Calculated properties

Task: estimate the r²SCAN result for Na4PbSi2Se6 [C2].
Answer: electronic permittivity by r2SCAN 5.54

Task: estimate the r2SCAN+U result for SrV2(P2O7)2 [P-1] (remark: the magnetic order is undecided).
Answer: largest atomic moment 1.55 μB, magnetisation 0.18 T and lead of parallel spins over the best other order 0.0 meV per magnetic atom

Task: estimate the phonons alone in PBEsol, with the spins held in order, at 300 K result for Co₂Fe₃ [R3̄m, #166].
Answer: phonon-limited mean free path of electrons at 300 K 59.3 nm and phonon-limited resistivity at 300 K 2.47 μΩ cm

Task: estimate the r2SCAN+rVV10 result for Sn₂Rb₂O₃ [I2₁3, #199].
Answer: volume 22.5 Å³/atom
As measured, Sn2Rb2O3 (R-3m) has a volume of 23.07 Å³/atom (diffraction).

Task: estimate the HSE06 result for chalcopyrite GaAgTe₂.
Answer: theoretical least direct gap 1.23 eV
In experiments on it, the band gap is 1.32 eV.

Q: What does r²SCAN give for NbN [P6̄2m, #189]?
A: The density is 7.75 g/cm³, the energy above competing phases is -103 meV/atom, the cohesive energy is 6.95 eV/atom and the states at Fermi level is 0.12 per eV per atom.
In experiments on NbN (hexagonal), the density is 8.43 g/cm³. In experiments on NbN (phase not stated), the cohesive energy is 7.51 eV per atom.

Q: What does r²SCAN give for Ti₂Sc₃N₄ [P3̄m1, #164]?
A: The width of the clear window above the lowest plasmon is 0.00 eV, the width of the hyperbolic range of photon energy is 0.00 eV, the chroma C* is 22, the lightness L* is 77, the redness a* is 3 and the yellowness b* is 22.

Task: estimate the G0W0@r2SCAN result for orthorhombic SnZnN₂ [Pna2₁, #33].
Answer: theoretical excess of the least direct gap over the band gap by G0W0, before the exciton 0.00 eV